wurtzite ZnSe [No. 186] ((10-10) in-plane biaxial strain of -3%) was studied in r²SCAN+D4, where its E_strain equals 15.63 meV/atom and its average in-plane normal stress (+ tensile, − compressive) equals -3.769 GPa.
In the lab, CaMgAsO4F (C2/c) at ambient pressure shows a volume of 12.11 Å³/atom (diffraction). Within rMS-RPBEl, tilasite (CaMgAsO4F) (at 12 gigapascals) is found to have a volume of 11.5 A^3/atom.
Within PBEsol, AgAlS2 [No. 115] is found to have a total (electronic + ionic) dielectric constant of 8.3.
Experimentally, Bi2O3 (P-421c) has a volume of 16.88 Å³/atom (diffraction). Bi2O3 [No. 167] was studied in vdW-DF2, where its volume equals 17.8 A^3/atom.
Within r²SCAN+D3(BJ), InSiTe2S [C2] (at 0.5 GPa) is found to have a lattice parameter a of 6.801 Å, a length of lattice vector b of 11.67 Å, a c of 7.002 Å, a mass density of 5.145 g cm⁻³, an average nearest-neighbour interatomic distance of 2.403 Å and a shortest bond length from Te to its first coordination sphere of 2.509 Å.
Li2CuGaF6 [No. 12] was studied in Hartree-Fock, where its theoretical band gap Eg equals 14.00 eV.
Na2AlI3 [Immm] was studied in r2SCAN, where its formation energy per atom equals -1.06 eV/atom.
Within BEEF-vdW, Nb2Co [No. 140] (remark: without LO-TO splitting) is found to have a highest phonon wavenumber at q = 0 (without LO–TO splitting) of 312 1/cm.
Within r²SCAN+D3(BJ), Y2ZrScP2 [No. 71] is found to have a near-Fermi-level density of states (DOS, window half-width ≈ 0.2 eV) of 1.029 states/eV per atom.
Sc2HfGaC [No. 123] was studied in r2SCAN, where its near-Fermi-level density of states (DOS, window half-width ≈ 0.2 eV) equals 0.364 states/eV per atom, its direction-averaged Drude plasma frequency equals 3.272 eV, its free-carrier plasma energy in the ab plane equals 3.102 eV, its c-axis Drude plasma frequency equals 3.586 eV, its directionally averaged resistivity–mean free path product equals 20.57 10⁻¹⁶ Ω m² and its ρλ figure of merit for basal-plane transport equals 22.87 10⁻¹⁶ Ω m².
CaNiSi2 [No. 166] was studied in r2SCAN, where its electron-phonon resistivity at 300 K equals 13.9 micro-ohm cm.
Pt8NiPd [No. 83] ((001) in-plane biaxial strain of -1.6%) was studied in CHGNet 0.3.0 (machine-learned potential), where its lowest zone-centre optic mode frequency (negative when imaginary) equals 58.21 1/cm.
When CdAs2 (I4122) at ambient pressure is measured, a = 7.95, c = 4.67 Å (powder, X-ray diffraction) and the density is 5.8 g/cm³ (directly measured). Within PBEsol, CdAs2 [No. 98] (at 4.5 gigapascals) is found to have a lattice parameter a of 7.661 Å, a c of 4.637 Å, a mass density of 6.400 g cm⁻³, an average nearest-neighbour interatomic distance of 2.500 Å, a shortest bond length from As to its first coordination sphere of 2.442 Å and a longest As bond length in the first coordination shell of 2.617 Å.
Mo2Ge [No. 162] was studied in PBEsol, where its formation energy per atom equals 0.39 eV/atom.
Within r²SCAN+D3(BJ), InGaSe2 [P3m1] is found to have a volume of 26.9 A^3/atom.
Experimentally, SrO (NaCl structure, Fm-3m) has a smallest direct gap of 5.79 eV (2 K, at X). Within DSH, SrO [No. 194] (initial structure: wurtzite) is found to have a theoretical minimum direct band gap of 5.804 eV.
TiNbC2 [No. 25] was studied in r²SCAN+rVV10, where its near-Fermi-level density of states (DOS, window half-width ≈ 0.2 eV) equals 0.720 states/eV per atom and its Fermi-surface average of vF equals 2.896 10⁵ m/s.
Within r2SCAN, Co2TiSi2 [No. 139] is found to have a lowest zone-centre optic mode frequency (negative when imaginary) of 171.7 1/cm.
hexagonal Pd2Ge [P-62m] was studied in optB88-vdW (remark: doubtful: it includes the strain energy of another functional's geometry), where its formation energy per atom equals -0.48 eV/atom.
Within r²SCAN+rVV10+SOC, CaGaAlS4 [No. 125] is found to have a volume of 21.7 A^3/atom.
AuIn [P63/mmc] was studied in HSE06 (remark: without LO-TO splitting), where its highest phonon wavenumber at q = 0 (without LO–TO splitting) equals 149 1/cm.
Within MS-PBEl, InGdPtGe2 [No. 119] is found to have a magnetic moment per atom of 1.42 μ_B/atom.
Ca2ZrSnN4 [P2/m] (at 4 GPa) was studied in TASK, where its theoretical band gap Eg equals 2.01 eV.
AlSiCN [No. 156] (-1.6% strain applied along the [11-20] axis) was studied in r2SCAN, where its volume equals 10.3 A^3/atom.